Simulation summary

We ran r2SCAN on NaAlSi (P-6m2) and found that its density is 1.805 g/cm³, its mean distance to the nearest neighbour is 2.734 Å, its lattice constant a is 4.167 Å, its lattice constant c is 4.776 Å and its mean distance from the Na site to its 18 nearest neighbours is 3.649 Å. When rhombohedral NaRb₂TlBr₆ (R3̄) is calculated with DD-PBE0, the calculated band gap is 3.2 eV. We ran r2SCAN on tetragonal CaGa₃Al (I4mm) (under 8 GPa pressure) and found that its lattice constant a is 4.179 Å, its lattice constant c is 10.41 Å, its density is 5.046 g/cm³, its mean distance to the nearest neighbour is 2.594 Å, its shortest distance from Ga to its first shell of neighbours is 2.389 Å and its longest distance from Ga to its first shell of neighbours is 2.524 Å. We ran PBEsol on monoclinic Li₂TlRhO₄ (P2/m) and found that its bulk modulus is 94 GPa. When alpha-tantalum (sheared by +6.75% between the [110] and [001] axes) is calculated with EAM (force field), the energy relative to the unstrained cell is 22.97 meV/atom and the shear stress is 6.139 GPa. When inverse spinel magnesium orthostannate (Imma) is calculated with PET-OMAD-S+D3(BJ) (machine-learned potential), the volume is 11 Å³ per atom. When CaMnCr4Se8 (F-43m) (-1% uniaxial strain along [111]) is calculated with r2SCAN+rVV10, the calculated band gap is 0.9 eV. When tetragonal W₂RuPt (P4/mmm) is calculated with PET-OMAD-S (machine-learned potential) (remark: without LO-TO splitting), the top optical phonon is 210 cm⁻¹. When hexagonal Ti₄InSiN₂ (P6̄m2) is calculated with HSE06, the elastic constant C33 is 302.7 GPa, the elastic constant C44 is 121.7 GPa, the Poisson's ratio (Hill average) is 0.249, the longitudinal speed of sound in a polycrystal is 7.439 km/s, the transverse speed of sound in a polycrystal is 4.299 km/s and the elastic Debye temperature is 602.7 K. When WMo5N3 (P3m1) is calculated with PBEsol, the lowest optical phonon at the zone centre (negative if imaginary) is 55.01 cm⁻¹, the resistivity from phonons at 300 K (in the basal plane) is 28.65 μΩ cm, the resistivity from phonons at 300 K (along c) is 52.24 μΩ cm, the electron-phonon coupling constant λ is 0.635 and the electrons' mean free path at 300 K is 3.415 nm. When rock-salt magnesium selenide (Fm3̄m) (-1% (001) biaxial strain) is calculated with PBEsol on HSE06 bands with spin–orbit coupling, the electron mobility at 300 K (mean over directions) is 145.5 cm²/(V s), the electron mobility at 300 K (in the strained plane, on average) is 139.5 cm²/(V s), the electron mobility at 300 K (normal to the strained plane) is 157.4 cm²/(V s), the hole mobility at 300 K (mean over directions) is 28.03 cm²/(V s), the hole mobility at 300 K (in the strained plane, on average) is 25.11 cm²/(V s) and the hole mobility at 300 K (normal to the strained plane) is 33.88 cm²/(V s). When ZrSiC2 (P3m1) (at 2.5 GPa) is calculated with revTPSS, the calculated smallest direct gap is 0.855 eV. We ran MACE-MPA-0 (machine-learned potential) on rhombohedral BaRhAu₂ (R3̄m) and found that its lowest optical phonon at the zone centre (negative if imaginary) is 50.17 cm⁻¹. We ran PBEsol on hexagonal CsY₂TlTe₄ (P6̄m2) and found that its energy of formation is -1.2 eV per atom. We ran MACE-MPA-0 (machine-learned potential) on orthorhombic TaW₃Ni₂ (Fmm2) and found that its energy of formation is 0.0 eV per atom. We ran HSE06 on cubic K₂HgTe (Fm3̄m) and found that its volume is 37 Å³ per atom. When KRb3In4Pb2Sn2 (I4mm) is calculated with LDA (remark: doubtful: it includes the strain energy of another functional's geometry), the energy of formation is -0.2 eV per atom. We ran LAK on NbNi2 (P6/mmm) and found that its calculated band gap is 0.0 eV. When tetragonal NbPd₂ (I4/mmm) is calculated with r2SCAN, the energy of formation is -0.4 eV per atom. We ran HISS on tetragonal Ag₄CuSi (P4/mmm) and found that its density of states within about 0.2 eV of the Fermi level is 0.243 states/eV per atom. When trigonal Pb₂GeSn (P3m1) (-0.8% (0001) biaxial strain) is calculated with r2SCAN, the strain normal to the (0001) plane is 0.445 %. When monoclinic Na₂Li₂TiO₄ (C2/m) is calculated with r2SCAN (remark: doubtful), the hole mass (harmonic mean over directions) is 1.327 m_e. We ran HSE06 on tetragonal TiPtNiZn (I4̄m2) (uniaxially strained by -2.25% along [100]) and found that its energy relative to the unstrained cell is 1.583 meV/atom and its uniaxial stress, positive in tension is -1.757 GPa. When rhombohedral KTlO (R3̄m) is calculated with vdW-DF3-opt1, the mean electron mass is 0.29 electron masses. When monoclinic Ba₂SrTl₂AsP₃ (Cm) is calculated with r2SCAN+D3(BJ), the volume is 29 Å³ per atom. When cubic BaSnO3 (Pm-3m) is calculated with WC, the volume is 14 Å³ per atom. Experimentally, it has a volume of 13.87 Å³/atom (diffraction). We ran PBEsol+DMFT on orthorhombic Fe₂Co (Cmmm) and found that its largest lasting moment of a d shell in the paramagnet is 2.150 μB and its largest instantaneous moment of a d shell is 2.524 μB. When hexagonal TiVAlN (P6̄m2) is calculated with PBEsol, the lowest optical phonon at the zone centre (negative if imaginary) is 105.4 cm⁻¹, the resistivity from phonons at 300 K (in the basal plane) is 27.80 μΩ cm, the resistivity from phonons at 300 K (along c) is 82.98 μΩ cm, the electron-phonon coupling constant λ is 0.372 and the electrons' mean free path at 300 K is 4.107 nm. We ran PET-OMat-S (machine-learned potential) on monoclinic Ta₅Co (C2/m) and found that its energy of formation is 0.0 eV per atom. We ran rVV10 on orthorhombic WOF₃ (Cmcm) (+1.6% (100) biaxial strain) and found that its lowest optical phonon at the zone centre (negative if imaginary) is 92.07 cm⁻¹. We ran MEAM (force field) on orthorhombic YPd (Cmcm) (uniaxially strained by +1.2% along [010]) and found that its energy relative to the unstrained cell is 1.806 meV/atom and its uniaxial stress, positive in tension is 2.183 GPa. We ran PBEsol on Zn5AgSi (P4/mmm) and found that its resistivity at 300 K is 11 μΩ cm.